DFT results

## Cu₂SiTe₃ (space group Cmc2₁)
r2SCAN+rVV10 results
shear modulus: 29 GPa
Young's modulus: 74 GPa

## strontium molybdate (space group P2₁/c), temperature: 300
DFT-HSE06 results
lattice thermal conductivity along c at 300 K by the Boltzmann equation in HSE06: 1.03 W/(m K)
lab value: SrMoO4 (scheelite, I41/a): thermal conductivity = 0.041 W/(cm K) (single crystal, along c)

## HgMoTe2 (space group P-6m2)
r2SCAN+rVV10 results
magnetic moment: 0.00 μB per atom

## Ge₂InP (space group Cm)
DFT-r2SCAN results
electronic permittivity: 13.03

## Li₂PdSi (space group P4₂/mmc)
DFT-r2SCAN results
volume: 12.9 Å³ per atom

## Ca2Cu9Au (space group Immm)
DFT-r2SCAN results
phonon-limited resistivity at 300 K: 6.7 μΩ cm

## WC-type osmium monoboride
DFT-r2SCAN results
width of the clear window above the lowest plasmon: 0.00 eV
width of the hyperbolic range of photon energy: 0.00 eV
chroma C*: 8
lightness L*: 66
redness a*: -2
yellowness b*: -8

## Bi₄In₂LaY (space group Pm), spin-orbit: if heavy
Ziman's formula (on r2SCAN's electron-phonon coupling, with PBEsol's spin-orbit correction) results
rise of the phonon-limited resistivity with temperature at 300 K in r2SCAN, with any correction for spin-orbit coupling: 0.342 % per K

## ordered In₀.₂₅Ga₀.₇₅N (space group Pmn2₁)
Boltzmann equation in r2SCAN results
share of the lattice thermal conductivity that is tunnelling between modes at 300 K by the Boltzmann equation in r2SCAN: 0.00 %
ratio of the best direction's lattice thermal conductivity to the worst's at 300 K by the Boltzmann equation in r2SCAN: 1.22
lattice thermal conductivity in its worst direction at 300 K by the Boltzmann equation in r2SCAN: 67.63 W/(m K)
mean width of the phonons, as a share of their frequency, at 300 K by the Boltzmann equation in r2SCAN: 0.20 %
mean lattice thermal conductivity in r2SCAN at 300 K: 75.6 W/(m K)
lab value: In0.25Ga0.75N (alloy, P63mc): thermal conductivity = 2.8 W/(m K) (film, 608 nm, 295 K, time-domain thermoreflectance)

## As₃Mg₄Rb (space group P4/mmm), temperature: 300
Boltzmann equation in PET-MAD, on a structure that the potential relaxed and DFT didn't results
share of the lattice thermal conductivity that is tunnelling between modes at 300 K by the Boltzmann equation in a learned potential: 5.04 %
share of the heat-carrying phonons' scattering that is by four-phonon collisions at 300 K by the Boltzmann equation in a learned potential: 9.3 %
free path beyond which half of the heat is carried at 300 K by the Boltzmann equation in a learned potential: 9.0 nm
lattice thermal conductivity along a at 300 K by the Boltzmann equation in a learned potential: 3.33 W/(m K)
lattice thermal conductivity along b at 300 K by the Boltzmann equation in a learned potential: 3.33 W/(m K)
lattice thermal conductivity along c at 300 K by the Boltzmann equation in a learned potential: 0.78 W/(m K)

## strontium metaborate (space group Pccn)
DFT-r2SCAN results
volume: 11.4 Å³ per atom
lab value: SrB2O4 (Pbcn): volume = 12.26 Å³/atom (293 K, diffraction)

## Mg₁₂S₂₂Se (space group P3), temperature: 300, mass of: Se, mass: 32.1
Boltzmann equation in the hybrid HSE06, with Se's mass set to 32.1 results
share of the lattice thermal conductivity that is tunnelling between modes at 300 K by the Boltzmann equation in HSE06, with one element's mass changed: 26.39 %
share of the heat-carrying phonons' scattering that is by four-phonon collisions at 300 K by the Boltzmann equation in HSE06, with one element's mass changed: 10.9 %
free path beyond which half of the heat is carried at 300 K by the Boltzmann equation in HSE06, with one element's mass changed: 9.7 nm
lattice thermal conductivity along a at 300 K by the Boltzmann equation in HSE06, with one element's mass changed: 2.79 W/(m K)
lattice thermal conductivity along b at 300 K by the Boltzmann equation in HSE06, with one element's mass changed: 2.79 W/(m K)
lattice thermal conductivity along c at 300 K by the Boltzmann equation in HSE06, with one element's mass changed: 2.26 W/(m K)

## O₅PbSr₄ (space group C2/m)
DFT-r2SCAN results
bulk modulus: 95 GPa

## BiO₆SnTiTl (space group F-43m)
DFT-r2SCAN results
magnetic moment: 0.00 μB per atom

## calcite-type gallium borate
DFT-HSE06 results
computed least direct gap: 6.26 eV
computed band gap with spin-orbit coupling: 6.25 eV

## 312 MAX phase C₂GeTi₃
DFT-r2SCAN results
computed band gap: 0.00 eV
lab value: band gap = 0 eV (MAX phase, a metal, no gap)

## SrTa3O6 (space group Immm)
DFT-r2SCAN results
density: 9.67 g/cm³
energy above competing phases: 63 meV/atom
cohesive energy: 7.18 eV/atom
states at Fermi level: 0.20 per eV per atom

## SbSe2 (space group P-3m1)
r2SCAN+rVV10 results
plasma frequency along a: 4.12 eV
plasma frequency along b: 4.12 eV
plasma frequency along c: 2.95 eV
highest plasma frequency of any direction: 4.12 eV

## AlCl3 (space group R-3c)
DFT-r2SCAN results
density-of-states mass of the electrons: 0.67 mₑ
density-of-states mass of the holes: 1.88 mₑ
electrons' least distance to the next band, among the states near their edge: 2.74 eV
electron mass in the lightest direction: 0.58 mₑ
electron mass in the heaviest direction: 0.78 mₑ
distance from the electrons' edge to the other spin's: 0.00 eV

## CdPb₂S₃ (space group P-3m1)
DD-RSH-CAM with spin-orbit coupling results
computed band gap: 0.93 eV

## CoGa₂GeIr₆Mn₂ (space group Immm)
DFT-r2SCAN results
bulk modulus: 246 GPa

## Ge₂Pt₃ (space group Cmcm)
DFT-r2SCAN results
computed band gap: 0.00 eV

## KSbSeS (space group P1)
r2SCAN+rVV10 results
density: 3.78 g/cm³
cohesive energy: 3.20 eV/atom

## CoMn₂ (space group I4/mmm)
DFT-PBEsol results
phonon-limited resistivity at 300 K along the best direction: 20.62 μΩ cm
size of the mean spin polarisation of a current that phonons alone scatter: 0.00 %
largest spin polarisation along any direction of a current that phonons alone scatter: 0.00 %

## BiF₁₂Na₂O₃TaTi₂ (space group Cc)
HSEsol results
computed band gap with spin-orbit coupling: 5.11 eV
density: 4.45 g/cm³
energy above competing phases: 28 meV/atom

## AlCu₅Zn₄ (space group P4/mmm)
r2SCAN, from the Fermi surface results
mean plasma frequency: 8.31 eV

## Ba3MgGeN4 (space group Pnna)
DFT-r2SCAN results
formation energy: -0.78 eV per atom

## CaHf₂N₃ (space group C2/m)
DFT-r2SCAN results
density: 9.86 g/cm³
energy above competing phases: 20 meV/atom
cohesive energy: 6.70 eV/atom
states at Fermi level: 0.18 per eV per atom

## AuLuSi (space group F-43m)
DFT-r2SCAN results
density: 10.50 g/cm³
energy above competing phases: 107 meV/atom
cohesive energy: 4.86 eV/atom

## Cs₄KNiO₄ (space group P2₁/c), temperature: 300
Boltzmann equation in r2SCAN+U results
remark: without scattering by spins
mean lattice thermal conductivity in r2SCAN+U at 300 K: 0.42 W/(m K)
lattice thermal conductivity in its worst direction at 300 K by the Boltzmann equation in r2SCAN+U: 0.30 W/(m K)
ratio of the best direction's lattice thermal conductivity to the worst's at 300 K by the Boltzmann equation in r2SCAN+U: 1.80

## GaRbTe₂ (space group C2/c)
r2SCAN+rVV10 results
formation energy: -0.81 eV per atom

## Cd₂Cs₂MgTe₄ (space group Ibam), temperature: 300
Boltzmann equation in PET-MAD, on a structure that the potential relaxed and DFT didn't results
share of the lattice thermal conductivity that is tunnelling between modes at 300 K by the Boltzmann equation in a learned potential: 18.89 %
share of the heat-carrying phonons' scattering that is by four-phonon collisions at 300 K by the Boltzmann equation in a learned potential: 21.3 %
free path beyond which half of the heat is carried at 300 K by the Boltzmann equation in a learned potential: 11.2 nm
lattice thermal conductivity along a at 300 K by the Boltzmann equation in a learned potential: 0.48 W/(m K)
lattice thermal conductivity along b at 300 K by the Boltzmann equation in a learned potential: 0.49 W/(m K)
lattice thermal conductivity along c at 300 K by the Boltzmann equation in a learned potential: 0.37 W/(m K)